AlSb (F-43m): calculated and measured properties

Bulk modulus. Calculations give 56.38 GPa with DFT-LDA, 56.8 GPa with PBE0, 56.1 GPa with SCAN, 59.9 GPa with r²SCAN0, 57.5 GPa with RPA, on the r²SCAN+rVV10 structure, 53.9 GPa with GGA-PBEsol, 39.7 GPa with vdW-DF2, 49.9 GPa with B3LYP, 54.59 GPa with PBE+D3(BJ), 55.93 GPa with r2SCAN meta-GGA, 46.09 GPa with SevenNet-l3i5 (machine-learned potential), 56.3 GPa with r²SCAN+rVV10, Reuss's bound at 300 K, 56 GPa with HSE06 hybrid DFT and 49.5 GPa with GGA-PBE. Measurements give 59 GPa (zincblende), 58.2 GPa (zincblende), 59.3 GPa (single crystal, 300 K) and 58 GPa (zincblende).

C12. Calculations give 35.94 GPa with GGA-PBE, 43.4 GPa with revPBE+D3, 42.2 GPa with OFR2, 41 GPa with SCAN, 43.4 GPa with HSEsol, 38.6 GPa with AM05, 33.8 GPa with B3LYP, 42.33 GPa with DFT-LDA, 42.4 GPa with r²SCAN+rVV10, 33.2 GPa with revPBE, 40.56 GPa with GGA-PBEsol, 41.2 GPa with PBE+D3(BJ), 32.3 GPa with RPBE and 41.2 GPa with PBE0. Experiment gives 44.27 GPa (single crystal, 300 K), 43.4 GPa, 43.41 GPa (single crystal, 298 K) and 44.2 GPa (300 K).

LO phonon. Calculations give 346 cm⁻¹ with r²SCAN0, 329 cm⁻¹ with B3LYP, 333 cm⁻¹ with DFT-LDA, 328 cm⁻¹ with GGA-PBEsol, 339 cm⁻¹ with r²SCANh, 316 cm⁻¹ with RPBE, 317 cm⁻¹ with revPBE, 308 cm⁻¹ with BLYP, 334 cm⁻¹ with r2SCAN meta-GGA, 321 cm⁻¹ with GGA-PBE, 336 cm⁻¹ with r²SCAN+rVV10, 341 cm⁻¹ with PBE0, 333 cm⁻¹ with PBE+D3 and 339 cm⁻¹ with HSE06 hybrid DFT. In the lab it is 42.1 meV, or 340 cm⁻¹ (single crystal, 300 K, p-type, infrared reflectivity) and 345 cm⁻¹ (zincblende, 298 K).